Computed values

β-SiC (uniaxial strain ε = -2.4% along [110]) was studied in EDIP (force field), where its V/N equals 10.2 Å3/atom. As measured, unstrained SiC (F-43m) has a volume of 10.35 Å³/atom (diffraction). Within LDA, MgO (Fm-3m) is found to have a V/N of 9.2 Å3/atom. Experiment gives it a volume of 9.34 Å³/atom (296 K, diffraction).